| formula | symmetry | case | experiment | method | remark | calculated energy gap [eV] |
|---|---|---|---|---|---|---|
| Mn₅CoNi | R3m | +1% biaxial strain in the (0001) plane | - | r2SCAN | - | 0.0 |
| Ga₆Al₂Se₅S₃ | P3m1 | at 2 GPa | - | evGW0@r²SCAN | - | 1.8 |
| Nb₂CoNi₂Si₄ | P3m1 | - | - | HSE06 | - | 0.0 |
| AgFeIr₂ | Fm3̄m | - | - | PBEsol | - | 0.0 |
| CH₃GeNO | Pnma | - | - | TASK | - | 7.1 |
| NaScS₂ | P6₃/mmc | - | - | HSE06 | - | 2.7 |
| C₂H₆Cd | P2₁/c | at 4 GPa | - | HSE06+D3(BJ) | - | 4.9 |
| Sc₆Sn₂C | P3̄m1 | - | - | r²SCAN+rVV10 | - | 0.0 |
| MnIn₂ | P4/mmm | - | - | PBEsol | - | 0.0 |
| Na₂ZrSO₆ | R3̄ | - | - | r2SCAN | - | 3.3 |
| rutile tantalum(IV) oxide | - | +2.25% uniaxial strain along [100] | TaO2 (P42/mnm): band gap = 0.3 eV (film, spectroscopic ellipsometry) | HSE06 | - | 0.0 |
| CeCuHf2N4 | Cmcm | - | - | HISS | - | 0.0 |
| RuCoNi₂Si₈ | R3̄m | - | - | HISS | - | 0.0 |
| K₂AuCuSe₂ | C2/m | -0.75% biaxial strain in the (010) plane | - | HSE06 | - | 2.3 |
| Mg₃MoN₄ | Pmn2₁ | - | - | HSE06 | - | 4.3 |
| C₂H₃AuClN | P2₁/m | at 0.5 GPa | - | r²SCAN0 | - | 5.3 |
| dibarium trisilicate | P2₁ | +1.5% biaxial strain in the (001) plane, other dimensions held | - | GW (G₀W₀@PBEsol) | - | 6.6 |
| Cs₂CdClI₃ | Immm | - | - | HSE06 | - | 2.8 |
| Zn2InBi2 | I4/mmm | on the lattice of Zn2InSb2 | - | HSE06 | - | 0.0 |
| BZO | I4/mcm | +2.25% shear strain between [100] and [001] | unstrained BaZrO3 (cubic perovskite, Pm-3m): band gap = 5.3 eV | DD-r²SCANH | - | 5.5 |
| Si₄Ge₃Sn | Pmm2 | - | - | PBEsol | - | 0.3 |
| Mg₅CdS₂Se₄ | P1 | - | - | r2SCAN | - | 3.0 |
| Pb₃Sn₂HgSe₆ | C2/m | - | - | HSE12 | doubtful | 0.7 |
| LuHBrI | P3m1 | - | - | optPBE-vdW | - | 3.2 |